DFT results

Experimentally, SiS2 (I-42d) at ambient pressure has a volume of 21.34 Å³/atom (diffraction). At the LDA level, SiS2 (P3221) (at 4.5 GPa) shows a volume of 18.4 Å³/atom. At the r2SCAN level, CaPtPb2O6 (No. 65) (uniaxial strain ∥ [100]: +4.5%) shows a lowest optical phonon at the zone centre (negative if imaginary) of 52.60 cm⁻¹. At the PBEsol level, CuAl2Se3I (No. 8) (under 8 GPa pressure) shows a lowest optical phonon at the zone centre (negative if imaginary) of 29.81 cm⁻¹. At the PBEsol level, TiRuIrPt (Pmmm) (remark: without LO-TO splitting) shows a top optical phonon of 221 cm-1. According to r2SCAN, Fr6Te2SeS (No. 143) has a lowest optical phonon at the zone centre (negative if imaginary) of 31.75 cm⁻¹. According to HSE06, MgBi4O8 (No. 2) ((001) in-plane biaxial strain of -2%) has a theoretical band gap of 2.07 eV. At the r2SCAN level, K2HfH6 (No. 189) (under biaxial strain of +1.5% in the (0001) plane, other dimensions fixed) shows a lowest optical phonon at the zone centre (negative if imaginary) of 81.56 cm⁻¹, a mean electronic relative permittivity of 3.488, a long-wavelength refractive index (mean over directions) of 1.867 and a birefringence (extraordinary less ordinary index) of 0.178. According to PBEsol, ZnCdSn2O6 (No. 146) (remark: doubtful) has a static permittivity of 15.9. At the r2SCAN level, Cs2Rb2MgCd3P4 (No. 42) shows a theoretical band gap of 1.09 eV. According to r2SCAN+D3(BJ), Hg3Zn3Se4Te2 (No. 8) has an energy of formation of -0.43 eV/atom. At the r2SCAN+D3(BJ) level, Hf2PtS6 (No. 164) shows a volume of 21.1 Å³/atom. According to optB86b-vdW, B2NP (No. 115) (under 4 GPa pressure) (remark: without LO-TO splitting) has a top optical phonon of 915 cm-1. At the vdW-DF2 level, NaSr2RbCl6 (No. 146) shows a mean electron mass of 0.43 m_e. At the r2SCAN level, BaCaW2O8 (No. 119) shows a mean electron mass of 1.10 m_e. At the r2SCAN level, SrCdC2N4 (No. 63) shows a mean electron mass of 0.79 m_e. At the PET-MAD-S 1.6 (machine-learned potential) level, Ba2AgAs (No. 166) shows a shear modulus (Hill average) of 13.15 GPa, a Young's modulus (Hill average) of 33.65 GPa, an elastic constant C11 of 48.70 GPa, an elastic constant C12 of 16.99 GPa, an elastic constant C13 of 18.58 GPa and an elastic constant C33 of 29.56 GPa.